Simulation summary

* Hf2TiNbN4 [Imma], ordered, space group Imma, 46% unlike pairs: PET-MAD-S 1.6 (machine-learned potential) volume 11 Å³ per atom
* scheelite hafnium germanate, under uniaxial strain of -1.5% in the [100] direction: PBE volume 10 Å³ per atom [measured: unstrained HfGeO4 (I41/a): volume = 10.34 Å³/atom (diffraction)]
* Ga7N4As3 [R3m]: PBE volume 16 Å³ per atom
* ordered Cd0.5Hg0.5Se [P3m1]: PET-OMat-S (machine-learned potential) volume 30 Å³ per atom